Q: What does DFT-HSE06 give for BaMgAg2V2O8 (P-3) (+1.5% uniaxial strain along [1-100])?
A: The calculated minimum direct band gap is 4.658 eV, the ΔE vs. the undeformed cell is 0.932 meV atom⁻¹ and the axial stress under uniaxial loading (tensile positive) is 1.469 GPa.

Q: What does DFT-HSE06 give for caesium azide (CsN3) (P4/mmm)?
A: The calculated minimum direct band gap is 5.055 eV.

Task: estimate the DFT-HSE06 result for sodium metaborate (NaBO2) (Cmc21) (+3% uniaxial strain along [010]).
Answer: calculated minimum direct band gap 6.007 eV, ΔE vs. the undeformed cell 2.335 meV atom⁻¹ and axial stress under uniaxial loading (tensile positive) 2.023 GPa

Q: What does DD-RSH-CAM+SOC give for HfTiSn2C4 (P3m1)?
A: The calculated minimum direct band gap is 2.057 eV.

Task: estimate the GLLB-SC result for 4H-zinc monosulfide (-2.4% uniaxial strain along [11-20]).
Answer: calculated minimum direct band gap 3.579 eV
As measured, unstrained ZnS (4H, P63mc) has a band gap of 3.85 eV.

Q: What does TPSS give for InSe (Pnnm)?
A: The calculated minimum direct band gap is 1.401 eV.
Experiment gives InSe (rhombohedral, R3m) a smallest direct gap of 1.35 eV.

Task: estimate the r2SCAN+rVV10 result for 3R-WS2 (R3m) (+1% uniaxial strain along [11-20]).
Answer: calculated minimum direct band gap 1.917 eV
Experiment gives unstrained WS2 (3R, R3m) a smallest direct gap of 2.06 eV (77 K, A exciton transition energy, exciton binding not added).

Q: What does PBEsol+D3 give for In2AlN3 (P-3m1) (-2.4% biaxial strain in the (0001) plane)?
A: The calculated minimum direct band gap is 1.237 eV.

Task: estimate the PBE0 result for FeSi-type ruthenium monosilicide (-2% biaxial strain in the (111) plane) (remark: doubtful).
Answer: calculated minimum direct band gap 1.399 eV
Experimentally, unstrained RuSi (P213) has a band gap of 0.26 eV (electrical transport).

Task: estimate the HISS result for dimagnesium tricarbide (Mg2C3) (C2/m) (+3% biaxial strain in the (100) plane, other dimensions held).
Answer: calculated minimum direct band gap 3.103 eV, ΔE vs. the undeformed cell 13.87 meV atom⁻¹ and mean in-plane normal stress in the tension-positive convention 6.421 GPa

Q: What does DFT (LDA) give for K2AsBr5 (C2)?
A: The calculated minimum direct band gap is 2.133 eV.

Q: What does DD-RSH-CAM give for KNa2PO4 (I-42m) (on the lattice of KNa2AsO4)?
A: The calculated minimum direct band gap is 8.898 eV.

Q: What does DFT-HSE06 give for sodium cadmium orthophosphate (NaCdPO4) (I-4) (+3% biaxial strain in the (100) plane)?
A: The calculated minimum direct band gap is 5.272 eV.

Task: estimate the HISS result for LaCuS2 (P3m1) (+2.25% shear strain between [0001] and [1-100]).
Answer: calculated minimum direct band gap 3.454 eV, ΔE vs. the undeformed cell 0.699 meV atom⁻¹ and stress in shear 0.443 GPa

Task: estimate the MS2 result for Ge3Si2 (I41/amd).
Answer: calculated minimum direct band gap 0.777 eV

Task: estimate the DFT-HSE06 result for Cd4SSe3 (Pm) (-0.8% biaxial strain in the (001) plane).
Answer: calculated minimum direct band gap 1.622 eV, ΔE vs. the undeformed cell 0.833 meV atom⁻¹ and mean in-plane normal stress in the tension-positive convention -0.594 GPa